Within revPBE, HfWN2 [P-3m1] is found to have a N(EF) of 0.182 states/eV per atom and an average band velocity magnitude at EF of 4.153 10⁵ m/s. ordered Cd0.5Hg0.5S0.5Se0.5 [P3m1, trigonal] (+1.5% uniaxial strain along [11-20]) was studied in r2SCAN+D3(BJ) (remark: doubtful: the gap is so narrow that the bands may be crossed or inverted), where its computed direct gap Eg,dir equals 0.139 eV. YLiOS [P3m1, trigonal] was studied in GW (G₀W₀@PBE), where its computed VBM–CBM gap equals 4.02 eV. Ca2Mn6P5 [I4/mmm, tetragonal] was studied in DFT (PBE), where its lattice constant a equals 3.769 Å and its length of lattice vector c equals 27.36 Å. Within DFT (PBEsol), ScBiMn2O6 [R3] (+3.6% uniaxial strain along [0001]) is found to have a maximum atom-resolved spin moment of 4.038 μ_B, an energy relative to the unstrained structure of 5.199 meV atom⁻¹ and a stress along the uniaxial loading direction (positive for tension) of 4.369 GPa. LuInGa2O6 [Cm, monoclinic] (on the lattice of ScInGa2O6) was studied in DFT (PBE), where its computed VBM–CBM gap equals 1.92 eV. Within DFT (r2SCAN), NiPt [R-3m, rhombohedral] is found to have an electronic DOS in a window of about ±0.2 eV centered on the Fermi energy of 0.648 states/eV per atom, an average band velocity magnitude at EF of 5.435 10⁵ m/s, a near-EF spin polarization of -47.66 % and a maximum atom-resolved spin moment of 0.943 μ_B. In the lab, Ni0.5Pt0.5 (alloy, Fm-3m) shows an ordered moment of 0.28 μB (for Ni, magnetic diffuse neutron scattering). ordered ZnTe0.25Se0.75 [P-43m, cubic] was studied in DFT (PBEsol) (remark: doubtful), where its average high-frequency dielectric constant equals 8.151 and its isotropically averaged refractive index n(λ → ∞) equals 2.855.